Calculated properties

formula; space group; case; experimental value; method; volume [Å³/atom]
fcc Co; -; spin-polarized, FM; Co (Fm-3m): volume 11.17 Å³/atom (diffraction); PBE; 10.9
ordered W0.5Mo0.5O3; Imma; uniaxial strain ∥ [001]: +2.4%; -; PET-OMAD-S (machine-learned potential); 14.2
Co5Ru; P2/m; uniaxial strain ∥ [010]: +0.5%; -; SevenNet-0 (machine-learned potential); 11.3
BaSrZr2O6; P4/mmm; +1.6% uniaxial strain along [001]; -; r2SCAN; 14.7
BaCaHf2O6; P4/mmm; -; -; PBE; 14.4
L11 PtCo; -; -; PtCo (P4/mmm): volume 13.34 Å³/atom (diffraction); EAM (force field); 12.9
ordered Ba0.5Sr0.5HfO3; P4/mmm; -; -; MACE-MPA-0 (machine-learned potential); 14.5
α-Co2Si; -; AFM, alternating (010) planes; Co2Si (Pnma): volume 10.89 Å³/atom (diffraction); PBE; 10.6